Computed values

| Formula | Space group | System | Functional | Remark | Calculated smallest direct gap [eV] | lab value |
|---|---|---|---|---|---|---|
| wurtzite ZnTe | P63mc | (10-10) surface, 7.5 Å film | GLLB-SC | - | 2.826 | ZnTe (P63mc): band gap 2.3 eV (nanostructure, micro-photoluminescence of single nanowires at room temperature) |
| (11-20)-oriented Al2PAs surface | R3m | 9.9 Å slab | LDA | - | 1.199 | - |
| (110)-oriented rutile titanium(IV) oxide surface | P42/mnm | 6.4 Å slab | LDA | - | 2.406 | bulk TiO2 (rutile, P42/mnm): smallest direct gap 3.2 eV |
| Rb2PtC2 | P-3m1 | (11-20) surface, 8.2 Å film | HSE06@PBE | - | 1.328 | - |
| Hg3S2Se | Cm | - | HSE06 | - | 0.164 | - |
| WMoS2Te2 | Cm | - | HSE06@PBE | - | 1.501 | - |
| (11-20)-oriented trigonal strontium digermanide surface | - | 4.1 Å slab | HSE06 | - | 0.809 | - |
| InP (indium monophosphide) | - | - | PBEsol | - | 0.347 | band gap 1.34 eV (zinc blende, 300 K) |
| (110)-oriented zinc-blende SiGe surface | - | H-passivated thin film, t = 7.9 Å | GLLB-SC | - | 1.913 | - |
| InN (indium mononitride) | - | - | HSE06+D3(BJ) | - | 0.590 | band gap 0.7 eV (photoluminescence) |
| zinc-blende AlAs | F-43m | (110) surface, 22.3 Å film | PBEsol | - | 1.474 | bulk AlAs (zincblende, F-43m): smallest direct gap 3.0 eV |
| wurtzite CdTe | P63mc | (10-10) surface, 4.0 Å film | PBEsol+D3(BJ) | - | 1.674 | CdTe (P63mc): band gap 1.47 eV (film, UV-Vis absorption) |
| AlSb (aluminium antimonide) | - | (110) slab, 19.6 Å slab | HSE06@PBE | - | 1.825 | bulk AlSb (zincblende, F-43m): smallest direct gap 2.3 eV (295 K, critical point E0, electroreflectance) |
| (110)-oriented thortveitite-type cadmium diarsenate surface | - | 10.9 Å slab | PBEsol | - | 2.181 | - |
| GeTe | Ibam | sheet, 1 layer | HSE06 | - | 1.079 | - |
| Pb4S3Se | R-3m | - | SCAN | - | 0.704 | - |
| InBP2 | - | (11-20) film, about 7 Å thick (on the ordered crystal's own axes) | PBE | - | 1.005 | - |
| (11-20)-oriented BaSrNF surface | R3m | 5.8 Å slab | HSE06@PBE | - | 1.314 | - |
| CdS (cadmium monosulfide) | P63/mmc | (10-10) slab, 9.9 Å slab | HSE06@PBE | - | 1.423 | bulk CdS (P63mc): band gap 2.4 eV (bulk) |
| Ga5AsSb4 | I-4 | - | PBEsol | doubtful: the gap is so narrow that the bands may be crossed or inverted | 0.056 | GaAs0.2Sb0.8 (alloy, F-43m): band gap 0.68 eV (polycrystal, 300 K, optical) |
| (100)-oriented In2SeS surface | Pmn21 | 8.1 Å slab | HSE06@PBE | - | 1.802 | - |
| (11-20)-oriented CdHgZnSe3 surface | P3m1 | 4.2 Å slab | PW91 | - | 1.725 | - |
| BN (boron nitride) | Fmm2 | nanosheet, 2L | LDA | - | 4.233 | BN (hexagonal (h-BN), P63/mmc): smallest direct gap 6.45 eV (film, doped, 300 K, photocurrent excitation spectroscopy) |
| (110)-oriented c-boron monophosphide surface | - | 16.0 Å slab | PBEsol+D3 | - | 1.383 | BP (F-43m): smallest direct gap 4.25 eV (film, photo- and electroreflectance) |
| (0001)-oriented Sr3CrN3 surface | P63/m | 5.2 Å slab | r2SCAN | - | 0.530 | - |
| Na2LiN3O6 | Imm2 | (010) surface, 5.1 Å film | PBEsol | - | 2.495 | - |
| InAlS3 | Cm | nanosheet, 3L | r²SCAN+D4 | - | 1.915 | - |
| InSb (indium monoantimonide) | - | (110) slab, 9.1 Å slab | r2SCAN | - | 1.095 | bulk InSb (zincblende, F-43m): band gap 0.17 eV (300 K) |
| (100)-oriented SnSi3 surface | Pmn21 | H-passivated thin film, t = 6.0 Å | rVV10 | - | 1.451 | - |
| (010)-oriented Sn2Ge3S2Te3 surface | Cm | 8.3 Å slab | PBEsol | - | 0.736 | - |
| alpha-germanium(II) selenide | Pnma | - | LDA | - | 0.811 | smallest direct gap 1.15 eV (single crystal, room-temperature absorption) |
| MoSSe | P63mc | sheet, 2 layers | HSE06@PBE | - | 1.560 | - |